First-principles data

1. Ga5NSb4 (space group Imm2): r2SCAN meta-GGA average volume per atom 25 A^3/atom
2. chalcopyrite MgGeP$_2$, under 1.5 GPa: DFT-LDA average volume per atom 21 A^3/atom
3. tetragonal LiGaS$_2$ (space group I$\bar{4}$2d, no. 122): PBE0-1/3 average volume per atom 20 A^3/atom [lab value: LiGaS2 (Pna21): volume 20.01 Å³/atom (diffraction)]
4. triclinic ReTe$_2$Cl$_{12}$ (space group P$\bar{1}$, no. 2), +2.4% uniaxial deformation along [001]: r²SCAN+rVV10 average volume per atom 27 A^3/atom [lab value: unstrained ReTe2Cl12 (R-3): volume 28.20 Å³/atom (diffraction)]
5. orthorhombic Ru$_3$Ni$_5$ (space group Cmmm, no. 65): r2SCAN meta-GGA average volume per atom 12 A^3/atom
6. hexagonal CoN (space group P$\bar{6}$m2, no. 187): MS-PBEl average volume per atom 8 A^3/atom
7. C18H10Cl2O2S2 (space group P-1), at 4 GPa: rVV10 (remark: doubtful: the cell isn't fully relaxed) average volume per atom 9 A^3/atom [lab value: C18H10Cl2O2S2 (P-1) at ambient pressure: volume 11.20 Å³/atom (130 K, diffraction)]
8. Sn2S3Te (space group P3m1), +1.5% uniaxial strain along [1-100]: rev-vdW-DF2 average volume per atom 25 A^3/atom